Simulation summary

Rb₄Mg₂IClBr₆ (C2/m, monoclinic) / r2SCAN meta-GGA / E_f: -1.97 eV/atom
WMoSSe₃ (P2₁/m, monoclinic) / GLLB-SC (remark: doubtful) / electron effective mass: 0.90 m_e
Cr6N2AsP (I-42m) / HSE12 / net magnetization: 0.78 μ_B/atom
Y6RuSb2 (P-62m), (10-10) surface, 7.0 Å film / HSE06 hybrid DFT / computed band gap: 0.00 eV
ZnGeH₆ (R3̄, rhombohedral) / SCAN / DOS within ~0.4 eV of EF: 0.096 states/eV per atom
MgZn₂SSe₂ (Imm2, orthorhombic), chlorine dopant on a selenium site (Cl_Se) (next to 4 Zn), sublattice concentration 1/10 / r2SCAN+D4 (remark: doubtful: it includes the strain energy of another functional's geometry) / substitutional energy: 1.54 eV
BiSeI (Pnma), (010) surface, 8.5 Å film / r2SCAN+D3(BJ) / electron affinity: 3.92 eV [expt.: BiSeI (Pnma): electron affinity 4.1 eV (film, UPS ionisation energy minus the measured optical gap)]
bismuth (P6₃/mmc, hexagonal), neutral bismuth vacancy (V_Bi), pure-element reservoirs, 32-atom supercell / HSE06 hybrid DFT (remark: doubtful: it includes the strain energy of another functional's geometry) / E_f: 1.48 eV [expt.: Bi (rhombohedral, R-3m): vacancy formation energy 0.35 eV]